First-principles data

A H<sub>O</sub> center in rhombohedral LAO (1 out of 24) was studied in MACE-MPA-0 (machine-learned potential), where its substitution energy equals 4.66 eV. Nb2AgAuIn2 (Amm2) was studied in PBEsol, where its density of states within about 0.4 eV of the Fermi level equals 0.906 states/eV per atom and its energy of mixing from NbAuIn and NbAgIn in the P63/mmc structure equals -0.030 meV/atom. a (100)-oriented GaNiPdMn surface (I-4m2) (film thickness 7.6 Å) was studied in r2SCAN, where its surface energy equals 1.65 J/m². In<sub>3</sub>Hf<sub>2</sub>Mg (Cmmm) was studied in r2SCAN+SOC, where its density of states within about 0.2 eV of the Fermi level equals 0.349 states/eV per atom. A Zn<sub>Ge</sub>[0] center (site 1 of 3) in SnZn<sub>3</sub>Sr<sub>2</sub>Ge<sub>4</sub> (P-4m2) (30-atom host supercell, chemical potentials taken from the elemental phases) was studied in r2SCAN (remark: doubtful), where its formation energy equals 0.30 eV. Within BEEF-vdW, a Be<sub>Zn</sub> center in zinc-blende ZnTe (1 out of 16) is found to have a calculated widest gap near the Fermi level of 1.115 eV and a calculated gap between filled and empty levels of 1.115 eV. In experiments on undoped ZnTe (F-43m), the band gap is 2.26 eV (298 K). Within HSE06, As substituting for P in NaHgPO4 (Cmcm) (1 in 4) (remark: doubtful: it includes the strain energy of another functional's geometry) is found to have a substitution energy of 4.25 eV. A Pb<sub>Ca</sub> center in Cu<sub>3</sub>CaS<sub>3</sub> (R-3) (1 out of 4) was studied in r2SCAN, where its lattice constant a equals 6.625 Å, its lattice constant c equals 20.13 Å, its mean distance from the doped site to its 6 nearest neighbours equals 2.922 Å and its change in volume per atom equals 1.889 %. A V<sub>As</sub>[0] center in ordered AlP<sub>0.75</sub>As<sub>0.25</sub> (Pmm2) (32-atom host supercell, chemical potentials taken from the elemental phases) was studied in LDA (remark: doubtful: it includes the strain energy of another functional's geometry), where its formation energy equals 4.15 eV. Within HSE06, a (10-10)-oriented Al<sub>2</sub>GaP<sub>3</sub> surface (P31m) (film thickness 5.8 Å) is found to have a calculated smallest direct gap of 2.200 eV. Within r2SCAN, a V<sub>O</sub>[0] center (4-fold site) in Ti<sub>2</sub>LaSrO<sub>6</sub> (I-42m) (periodic cell with 40 atoms) is found to have a density of states within about 0.4 eV of the Fermi level of 0.321 states/eV per atom. Within PBEsol, a V<sub>Sb</sub>[0] center in Pt<sub>6</sub>CrSb (P4/mmm) (32-atom host supercell, chemical potentials taken from the elemental phases) is found to have a formation energy of 1.22 eV. Within HSE06, In<sub>4</sub>PAsSb<sub>2</sub> (P-4m2) is found to have a calculated widest gap near the Fermi level of 0.257 eV and a calculated gap between filled and empty levels of 0.257 eV. SrLa2Ag (P4mm) was studied in PBEsol, where its density of states within about 0.2 eV of the Fermi level equals 1.255 states/eV per atom. A neutral Pd vacancy (site 1 of 2) in Pd2Te2SeS (P21) (24-atom cell) was studied in r2SCAN+rVV10, where its mean outward shift of the defect site's first shell of neighbours equals 0.071 Å and its largest shift of a host atom equals 0.436 Å. Within r2SCAN, cubic BaFeO3 (Pm-3m) is found to have a lattice constant a of 3.939 Å. When it is measured, a = 3.97 Å (cubic perovskite, powder). Within HSE06, a Ru<sub>Ge</sub> center in Cu<sub>2</sub>GeS<sub>3</sub> (copper germanium sulfide) (Cm) (1 out of 5) is found to have a density of states within about 0.4 eV of the Fermi level of 0.048 states/eV per atom. A Mn<sub>Co</sub> center (next to 5 Si and 3 V) in Co<sub>2</sub>VSi<sub>3</sub> (R3m) (1 out of 8) was studied in r2SCAN, where its lattice constant a equals 3.738 Å, its lattice constant c equals 19.24 Å, its mean distance from the doped site to its 8 nearest neighbours equals 2.311 Å and its change in volume per atom equals 0.634 %. a (100)-oriented NbTi<sub>4</sub>N<sub>4</sub> surface (I4/m) (film thickness 13.3 Å) was studied in r2SCAN+rVV10, where its work function equals 2.93 eV. TiAg<sub>2</sub>MgS<sub>4</sub> (I-4) was studied in AM05, where its hole mass (harmonic mean over directions) equals 1.039 m_e, its elastic constant C11 equals 72.66 GPa, its elastic constant C12 equals 56.77 GPa, its elastic constant C13 equals 56.69 GPa and its elastic constant C33 equals 69.57 GPa. a (110)-oriented CuTiHf surface (I4mm) (film thickness 6.4 Å) was studied in HSE06, where its calculated band gap equals 0.00 eV. Within PBEsol, a V<sub>Au</sub>[0] center in Al<sub>2</sub>AuTi (P4/mmm) (32-atom host supercell, chemical potentials taken from the elemental phases) is found to have a formation energy of 2.69 eV. Within LDA, a (010)-oriented Y<sub>6</sub>CSe<sub>3</sub>S<sub>2</sub> surface (C2/m) (film thickness 11.6 Å) (remark: doubtful: it includes the strain energy of another functional's geometry) is found to have a surface energy of 1.13 J/m². Within LDA, AgRh3Ni3Pt2 (Cm) is found to have a density of states within about 0.4 eV of the Fermi level of 1.650 states/eV per atom, a spin polarisation near the Fermi level of -15.94 % and a largest spin moment on one atom of 0.593 μB.